{"formula": "CaY₂ZrAs₄", "sg": "P2/m, monoclinic", "case": "Ba_Ca, on 1 of 4 sublattice sites", "xc": "r2SCAN", "lattice constant a [Å]": 7.042, "lattice constant b [Å]": 4.084, "lattice constant c [Å]": 7.147, "mean distance from the doped site to its 6 nearest neighbours [Å]": 3.030, "change in volume per atom [%]": 2.405}
{"formula": "2H beta-GaSe", "case": "Au_Ga, on 1 of 16 sublattice sites", "xc": "PET-OMat-S+D3(BJ) (machine-learned potential)", "substitution energy [eV]": 2.15}
{"formula": "Mg₂Sc₃Hf", "sg": "P4/mmm, tetragonal", "case": "Scᵢ (q = 0), 24-atom supercell", "xc": "r2SCAN-L", "density of states within about 0.4 eV of the Fermi level [states/eV per atom]": 1.108}
{"formula": "ordered Sn₀.₅Ge₀.₅Se", "sg": "P2₁/m, monoclinic", "case": "nanosheet, 1L", "xc": "HISS", "theoretical smallest direct gap [eV]": 2.063}
{"formula": "SrCu₄As₂", "sg": "P4₂/mnm, tetragonal", "xc": "AM05", "density of states within about 0.4 eV of the Fermi level [states/eV per atom]": 0.259}
{"formula": "BaMgAsF", "case": "(100) surface slab, approximately 11 Å thick, indexed in the unit cell of the ordered structure", "xc": "HISS", "ionization potential [eV]": 4.22}
{"formula": "InSnI₃", "sg": "C2/m, monoclinic", "case": "(110) face, 4.3 Å slab", "xc": "SOGGA", "ionization potential [eV]": 5.73}
{"formula": "Cs₂PdSe₂", "sg": "Pbam, orthorhombic", "xc": "r2SCAN+D3(BJ)", "mean electron effective mass [electron masses]": 0.78}
{"formula": "Hf₄Ta₂Al₃C₃", "sg": "C2/c, monoclinic", "case": "Va_Hf (q = 0) (site 1 of 2), 24 atoms per supercell, pure elements as reference", "xc": "BEEF-vdW", "remark": "doubtful: it includes the strain energy of another functional's geometry", "formation energy [eV]": 4.87}
{"formula": "Y₁₀Ga₃As₃", "sg": "P-62m, hexagonal", "case": "Ga_Y (q = 0) (8-fold site), 32-atom supercell", "xc": "r2SCAN-L", "density of states within about 0.4 eV of the Fermi level [states/eV per atom]": 0.650}
{"formula": "CaPtGa", "sg": "P-6m2, hexagonal", "case": "Va_Ca (q = 0), 36 atoms per supercell, pure elements as reference", "xc": "r2SCAN+SOC", "formation energy [eV]": 3.30}
{"formula": "NbMo2ReS8", "sg": "Pmm2", "case": "N substituting for S (next to 1 Mo and 2 Nb), 1 in 16", "xc": "HSE06+D3(BJ)", "density of states within about 0.4 eV of the Fermi level [states/eV per atom]": 0.172}
{"formula": "Hf₂Au₃", "sg": "P4/nmm, tetragonal", "case": "(110) face, 9.9 Å slab", "xc": "r2SCAN", "work function [eV]": 4.47}
{"formula": "MgZn2N2", "sg": "P-3m1", "case": "(11-20) surface, 5.0 Å film", "xc": "r2SCAN+D3(BJ)", "electron affinity [eV]": 4.83}
{"formula": "Li₂MnSnSe₄", "sg": "I-4, tetragonal", "case": "Cr_Mn, on 1 of 4 sublattice sites", "xc": "BEEF-vdW", "net spin moment of the cell [μB]": 1, "largest spin moment on one atom [μB]": 4.253}
{"formula": "SnSi3", "sg": "P3m1", "case": "Ge substituting for Sn (site 2 of 2), 1 in 8", "xc": "r2SCAN", "lattice constant a [Å]": 4.009, "lattice constant c [Å]": 13.31, "mean distance from the doped site to its 4 nearest neighbours [Å]": 2.404, "change in volume per atom [%]": -1.568}
{"formula": "LiP", "sg": "P2₁/c, monoclinic", "xc": "r2SCAN+rVV10", "theoretical smallest direct gap [eV]": 1.328}
{"formula": "CaGa2SiN4", "sg": "I-42m", "xc": "GW (G0W0 from r2SCAN)", "theoretical smallest direct gap [eV]": 3.628}
{"formula": "AuZn", "sg": "P2₁3, cubic", "xc": "r2SCAN", "volume [Å³ per atom]": 15.9, "experiment": "AuZn (Pm-3m): volume 15.48 Å³/atom (diffraction)"}
{"formula": "Pb₃SnSSe₃", "sg": "Amm2, orthorhombic", "case": "Seᵢ (q = 0), 32-atom supercell", "xc": "HSEsol", "remark": "doubtful: the cells may differ in a second way, such as a distortion that only some of them made, so their differences needn't come from the stated change", "theoretical widest gap near the Fermi level [eV]": 0.237, "theoretical gap between filled and empty levels [eV]": 0.237}
{"formula": "TaRu", "case": "(010) surface slab, around 10 angstroms thick, outermost ruthenium swapped out for cobalt", "xc": "PBEsol", "theoretical band gap [eV]": 0.00}
{"formula": "NbW₂", "sg": "P-3m1, trigonal", "xc": "rev-vdW-DF2", "theoretical band gap [eV]": 0.00}
{"formula": "CoNi₃", "sg": "R-3m, rhombohedral", "xc": "EAM (force field)", "volume [Å³ per atom]": 11.0}
{"formula": "Sc6In2O", "sg": "Fm-3m", "case": "(111) surface, 5.1 Å film", "xc": "LDA", "remark": "doubtful: it includes the strain energy of another functional's geometry", "surface energy [J/m²]": 1.48}